- trigonal ordered W0.5Mo0.5STe [P3m1]: GW (G₀W₀@PBE) theoretical VBM–CBM gap 0.8 eV
- rhombohedral LiBiTiSnO6 [R3], periodic 2/2 multilayer: HSE03 theoretical VBM–CBM gap 3.2 eV
- monoclinic ordered Cd0.25Mg0.75Se0.5S0.5 [Cm], periodic 1/1 multilayer: r2SCAN formation energy per atom -1.4 eV atom⁻¹
- tetragonal MgInNb6 [P-4m2], periodic 2/2 multilayer: PET-MAD-S 1.6 (machine-learned potential) bulk modulus B_0 132 GPa
- palladium: LDA direction-averaged Drude plasma frequency 7.620 eV, ρ × λ (directional average) 3.970 10⁻¹⁶ Ω m² [expt.: plasma energy 5.5 eV]
- tetragonal ordered Cs0.5Na0.5Au [P4/mmm]: PBE mean density of states in a window of roughly ±0.4 eV centred on E_F 0.103 states/eV per atom
- BaSrZn2N2F2 [P4mm], 1 + 1 superlattice: PBE effective mass of electrons 0.29 m0
- stannic sulfide, sheet, bilayer, parallel stacking, S over S: PBEsol+D3(BJ) EA 5.6 eV
- zirconium sulfocarbide MAX phase: MACE-MPA-0 (machine-learned potential) mean atomic volume 16 Å^3/atom [expt.: volume 15.12 Å³/atom (diffraction)]
- orthorhombic NbWCN [Pmm2]: PBEsol formation energy per atom -0.8 eV atom⁻¹
- orthorhombic ordered Al0.5In0.5GaNAs [Pmm2], periodic 1/1 multilayer: PBEsol average distance from Al to its 2 nearest neighbors 2.021 Å
- lead monoselenide, sheet, bilayer, one layer rotated by 180°, Pb directly above Pb: HSE06@PBE theoretical lowest direct bandgap 0.974 eV